DFT results

[r²SCAN] rocksalt tin(II) selenide(001) surface (Fm-3m), 9.1 Å slab: computed band gap = 0.5 eV [experimental value: bulk SnSe (Pnma): band gap = 0.9 eV (indirect)]
[GGA-PBE] ordered Mg0.5Zn0.5SiO3 (R3): mean electron effective mass = 0.37 electron masses
[GGA-PBEsol] InAlAsSb (P3m1), (11-20) surface, 8.6 Å film: mean distance to the nearest neighbour = 2.541 Å, distance between the film's outermost nuclei = 7.146 Å, shortest distance between two atoms = 2.416 Å
[GGA-PBE] L12 LaPb3 (Pm-3m), (111) surface, 11.5 Å film: work function = 3.5 eV
[GGA-PBE] ordered AlP0.5As0.5 (P3m1), Ge_P, doped at 1 in 9, biaxially strained by +1.2% in the (0001) plane: lattice constant a = 4.011 Å, lattice constant c = 6.520 Å, mean distance from the doped site to its 4 nearest neighbours = 2.477 Å, change in volume per atom = 0.525 %
[GGA-PBE] Nb2C, (10-10) film, about 11 Å thick, with Ta for the outermost Nb: computed band gap = 0.0 eV
[LDA] ordered Hf0.75Zr0.25O2 (P1), V_O (q = 0) (site 2 of 8), vs. pure elements, 24 atoms/cell (remark: doubtful: it includes the strain energy of another functional's geometry): formation energy = 7.1 eV
[GGA-PBEsol] ScInGa2O6 (R3), Sc_i (q = 0), supercell size: 40 atoms: largest shift of a host atom = 0.544 Å
[GGA-PBEsol] In2GaAl2As5 (R3m): formation energy = -0.3 eV per atom
[LDA] TaMoSe4 (P-6m2), V_Se (q = 0) (next to 3 Ta), supercell size: 24 atoms (remark: doubtful: the average over energy may be far from the value at the Fermi level itself, and can even change the other way): density of states within about 0.4 eV of the Fermi level = 0.336 states/eV per atom
[r²SCAN] CSi2 (Imm2): computed band gap = 0.0 eV
[GGA-PBE] strontium dichloride(010) surface (Pnnm), 16.6 Å slab (remark: doubtful: it includes the strain energy of another functional's geometry): surface energy = 0.2 J/m²
[RPBE] PbCdTe2(11-20) surface (R-3m), 4.5 Å slab (remark: doubtful: it includes the strain energy of another functional's geometry): surface energy = 0.1 J/m²
[GGA-PBEsol] TaNbP2 (Pc): lattice constant a = 4.688 Å, lattice constant b = 4.688 Å, lattice constant c = 6.111 Å
[GGA-PBE] Cs2TlFeF6 (Fm-3m): largest spin moment on one atom = 3.924 μB
[LDA] HfZrCN (R3m): lattice constant a = 3.223 Å, lattice constant c = 15.80 Å
[r2SCAN+rVV10] anatase TiO2 (I41/amd), (110) surface, 6.6 Å film: computed band gap = 2.6 eV [experimental value: bulk TiO2 (anatase, I41/amd): band gap = 3.2 eV (bulk value)]
[GGA-PBE] B31 manganese monophosphide(001) surface, 11.7 Å slab: surface energy = 1.9 J/m²
[HSE06@PBE] alpha-lithium gallium oxide: computed band gap = 5.7 eV [experimental value: LiGaO2 (Pna21): band gap = 5.6 eV (powder, optical band gap)]
[TPSS] TaNbN2 (Pm): density of states within about 0.4 eV of the Fermi level = 0.124 states/eV per atom
[PET-OMat-S (machine-learned potential)] ZnSiPAs(11-20) surface (R3m), 5.7 Å slab: surface energy = 0.6 J/m²
[GGA-PBEsol] iron diantimonide, slab model of the (010) surface, ~13 Å thick (remark: doubtful): lattice constant a = 3.118 Å, lattice constant b = 5.774 Å, mean distance to the nearest neighbour = 2.495 Å, height between the outermost atoms = 11.62 Å
[SevenNet-0+D3(BJ) (machine-learned potential)] Hf2ZrS2Se4 (Cm), 2D sheet, 1 ML: cleavage energy = 0.4 J/m²
[r²SCAN] ordered Ge0.25Si0.75O2 (C2): lattice constant a = 7.057 Å, lattice constant b = 7.052 Å, lattice constant c = 6.927 Å